First-principles data

1. NbWRhCu (Pmm2): r2SCAN meta-GGA volume 14.7 Å³ per atom
2. trigonal Hf2Zr2O (P-3m1, No. 164): mBEEF volume 18.4 Å³ per atom
3. CaS (P63/mmc), -1% uniaxial strain along [11-20]: r2SCAN meta-GGA volume 23.4 Å³ per atom [expt.: unstrained CaS (Fm-3m): volume = 23.03 Å³/atom (diffraction)]
4. monoclinic ordered K0.5Na2.5H2F (Cm, No. 8): SevenNet-0 (machine-learned potential) volume 14.5 Å³ per atom
5. SbP5 (Cm): PET-MAD-S 1.6+D3(BJ) (machine-learned potential) volume 21.4 Å³ per atom
6. rhombohedral W3VC2N2 (R-3m, No. 166): AM05 volume 9.7 Å³ per atom
7. monoclinic ordered Mg0.2Zn0.8O (C2/m, No. 12): r2SCAN meta-GGA volume 9.6 Å³ per atom
8. Cu2Ag (Fd-3m): rMS-RPBEl volume 13.6 Å³ per atom